DFT results

HSE06 run on OsSe2 (Pnnm) finished: calculated VBM–CBM gap = 0.9 eV
HSE06 run on Cu2MgIn2S5 (C222_1) finished: calculated VBM–CBM gap = 1.6 eV
an optimally tuned hybrid with spin-orbit coupling run on K2CuNbSe4 (Fddd) finished: calculated VBM–CBM gap = 3.0 eV
DD-r2SCANH with spin-orbit coupling run on kesterite-type Cu2ZnSiTe4 finished: calculated VBM–CBM gap = 1.0 eV; vs measured: Cu2ZnSiTe4 (stannite, I-42m): band gap = 1.47 eV (300 K, direct)
DD-r2SCANH with spin-orbit coupling run on InAl2N3 (Cmc21) finished: calculated VBM–CBM gap = 3.7 eV
r2SCAN run on Ta2WB2 (P4/mbm) finished: calculated VBM–CBM gap = 0.0 eV
r2SCAN+U+rVV10 run on double perovskite Ca2NiWO6 finished: calculated VBM–CBM gap = 3.4 eV
DD-r2SCANH run on Al2Si2O7 (C2/c) finished: calculated VBM–CBM gap = 9.5 eV
r2SCAN run on Zr6CoSb2 (P-62m) finished: calculated VBM–CBM gap = 0.0 eV
r2SCAN run on RbAg3Al2 (P6/mmm) finished: calculated VBM–CBM gap = 0.0 eV
HSE06 run on Y6MoO12 (R-3) finished: calculated VBM–CBM gap = 3.6 eV
HSE06 run on Sr3GeO (Pnma) finished: calculated VBM–CBM gap = 0.7 eV
DD-RSH-CAM run on BaTm2ZnO5 (Pnma) (remark: 4f levels left out) finished: calculated VBM–CBM gap = 6.1 eV
r2SCAN+rVV10 run on Ac5SiSe4 (I4/m) finished: calculated VBM–CBM gap = 0.0 eV
HSE06+D3 run on Ge3Te2Se (P-3m1) finished: calculated VBM–CBM gap = 0.2 eV
HSE06 run on CaTeO4 (calcium tellurate) (Pbcn) finished: calculated VBM–CBM gap = 4.3 eV
HSE06 run on Ca8HfTi7O24 (I4/m) finished: calculated VBM–CBM gap = 4.0 eV
r2SCAN+rVV10 run on GdIrIn (P-62m) finished: calculated VBM–CBM gap = 0.0 eV
G0W0 with spin-orbit coupling run on Bi6TeO12 (R-3) finished: calculated VBM–CBM gap = 3.6 eV
r2SCAN run on Ca2Fe2Ge2N (C2/m) finished: calculated VBM–CBM gap = 0.0 eV
r2SCANh run on RaSr7Nb16O32 (Cm) finished: calculated VBM–CBM gap = 1.8 eV
HSE06 run on GaBF4 (I-42m) finished: calculated VBM–CBM gap = 6.0 eV
G0W0 with spin-orbit coupling run on BiRuTe (P21/c) finished: calculated VBM–CBM gap = 0.7 eV
HSE06 run on Mg2CdS3 (Cmc2_1) finished: calculated VBM–CBM gap = 3.8 eV
HSE06 run on HfGeTe4 (Cmc2_1) finished: calculated VBM–CBM gap = 0.6 eV; vs measured: optical gap = 0.6 eV (assuming an indirect gap, at room temperature, from a Tauc plot of absorption)
r2SCAN run on KSrNb2O6 (P4/mmm) finished: calculated VBM–CBM gap = 0.0 eV
GW (G0W0 from r2SCAN) run on β′-MoO3 (P21/c), start: r²SCAN finished: calculated VBM–CBM gap = 3.1 eV; vs measured: MoO3 (Pnma): optical gap = 3.05 eV (direct edge, optical spectra)
HSE06 run on MgMoTeO6 (P21212) finished: calculated VBM–CBM gap = 4.2 eV
HSE06+D3 run on MgHg2Se2S (Cmc21) finished: calculated VBM–CBM gap = 1.4 eV
HSE06 run on Zn2TiO4 (dizinc titanate) (I-42d) finished: calculated VBM–CBM gap = 5.0 eV; vs measured: Zn2TiO4 (cubic inverse spinel, Fd-3m): optical gap = 3.56 eV (direct Tauc plot, phase assigned within multiphase powder, diffuse reflectance Tauc plot)
r2SCAN run on Cr3Si-type Ta3Pt finished: calculated VBM–CBM gap = 0.0 eV; vs measured: band gap = 0 eV (A15, a metal, no gap)
HSE06 run on Sr16Cu7FeO28 (P1) finished: calculated VBM–CBM gap = 2.0 eV